DFT results

compound & space group & system & theory & remark & result & experiment \\
\hline
Bi2Si3O9 & P63/m & +0.75% biaxial strain in the (10-10) plane & B3PW91 & - & calculated smallest direct gap 5.400 eV & - \\
ScZn3AlO6 & R3m & - & AM05 & - & calculated smallest direct gap 2.123 eV & - \\
RbIrS2 & P63/mmc & - & HSE06 & - & calculated smallest direct gap 2.405 eV; hole mass (harmonic mean over directions) 0.881 m_e; shear modulus (Hill average) 43.56 GPa; Young's modulus (Hill average) 109.9 GPa; elastic constant C11 174.6 GPa; elastic constant C12 60.45 GPa & - \\
PbZrO3 & R-3 & - & r2SCAN+rVV10 & - & calculated smallest direct gap 3.814 eV & - \\
orthorhombic Ba2In2O5 & - & uniaxial strain ε = -1% along [010] & r2SCAN+D3(BJ) & - & calculated smallest direct gap 1.376 eV & Ba2In2O5 (Ima2): optical gap 2.94 eV (at an unstated temperature, by diffuse reflectance spectroscopy, on a polycrystal) \\
CuGa2PS2 & I-4m2 & +3% uniaxial strain along [001] & AM05 & - & calculated smallest direct gap 0.525 eV & - \\
HfSnSe4 & P-3m1 & (0001) plane strained biaxially by +1% & LDA & doubtful: the gap is so narrow that the bands may be crossed or inverted & calculated smallest direct gap 0.885 eV & - \\
SrPbSn2O6 & I-42m & +3% biaxial strain in the (100) plane, other dimensions held & HSE06 & - & calculated smallest direct gap 2.933 eV; median energy of the optical transitions 8.416 eV; energy relative to the unstrained cell 26.33 meV/atom; mean in-plane stress, positive in tension 10.13 GPa & - \\